crystal; space group; functional; remark; result; lab value
Cs11Ni9O20; P1; r2SCAN meta-GGA; -; "ρ 4.21 g/cc; ΔE vs. competing phases 43 meV atom⁻¹; atomization energy per atom 3.92 eV atom⁻¹"; -
LaMnAl; Imma; r2SCAN meta-GGA; -; magnetic moment per atom 0.00 μ_B/atom; -
LiGaSi2O6; C222; r2SCAN meta-GGA; -; volume per atom 13.3 Å^3/atom; LiGaSi2O6 (P21/c): volume 10.07 Å³/atom (265 K, diffraction)
ZrCu2Be2Al; Cmmm; r2SCAN meta-GGA; -; volume per atom 12.8 Å^3/atom; -
thorium oxysulfide; P4/nmm; r2SCAN meta-GGA; -; incompressibility 143 GPa; bulk modulus 201 GPa
As2O3; Pc; r2SCAN+D4; -; formation energy per atom -1.03 eV atom⁻¹; As2O3 (phase not stated): formation enthalpy -654.82 kJ/mol, or -1.3574 eV/atom (298 K)
BaHfF6; Cmme; HSE06 hybrid DFT; -; magnetic moment per atom 0.00 μ_B/atom; -
Ac2MnTcO6; Pmna; r2SCAN meta-GGA; -; formation energy per atom -2.80 eV atom⁻¹; -
LiBiO2; Cc; r2SCAN+rVV10; -; formation energy per atom -1.60 eV atom⁻¹; -
ThSnF6; P3; r2SCAN meta-GGA; -; electronic part of the relative permittivity at the r²SCAN level 2.65; -
Fe3Co2; I4/mmm; r2SCAN meta-GGA; -; "maximum on-site magnetic moment 3.07 μB; spontaneous magnetization 2.50 T; unsigned degree of spin polarisation at EF 22 %; FM stabilisation energy against the most favourable competing order 181 meV per magnetic atom"; Co0.4Fe0.6 (alloy): saturation magnetisation 2.43 T (film, electrodeposited with boron reducer, annealed at 200 C)
LaOsC; P4_2/mmc; DFT (PBE); -; calculated VBM–CBM gap 0.00 eV; -
LaMgPd; P-62m; r2SCAN+rVV10; -; formation energy per atom -0.64 eV atom⁻¹; -
HfTiN2Cl2; P2_1/m; DD-r2SCANH with spin-orbit coupling; -; DD-r2SCANH minimum direct gap minus fundamental gap 0.41 eV; -
KCaSb; P4/nmm; r2SCANh; -; volume per atom 39.1 Å^3/atom; -
Cd2VO3(PO4); P2_1/m; r2SCAN+U; -; formation energy per atom -2.17 eV atom⁻¹; -
Rb2SiI6; Fm-3m; r2SCAN+rVV10; -; volume per atom 39.1 Å^3/atom; -
CrRuCl6; P2/c; r2SCAN+U; the magnetic order is undecided; magnetic moment per atom 0.00 μ_B/atom; -
Rb2AgLuI6; Fm-3m; HSE06 hybrid DFT; -; formation energy per atom -1.32 eV atom⁻¹; -
TlSc2F7; I4/mmm; r2SCAN meta-GGA; -; magnetic moment per atom 0.00 μ_B/atom; -
MnNiAs; P6_3/mmc; r2SCAN meta-GGA; -; "ρ 7.23 g/cc; ΔE vs. competing phases 149 meV atom⁻¹; atomization energy per atom 3.85 eV atom⁻¹; DOS at EF 0.28 per eV per atom"; -
SrLu2Te4; C2/m; HISS; -; "calculated HISS band gap 1.84 eV; offset of the lowest direct gap above the band gap calculated with HISS 0.22 eV"; -
CsRb2InF6; C2/c; r2SCAN meta-GGA; -; "ρ 3.97 g/cc; ΔE vs. competing phases 27 meV atom⁻¹; atomization energy per atom 3.94 eV atom⁻¹"; -
sodium yttrium oxide; C2/c; r2SCAN meta-GGA; -; magnetic moment per atom 0.00 μ_B/atom; -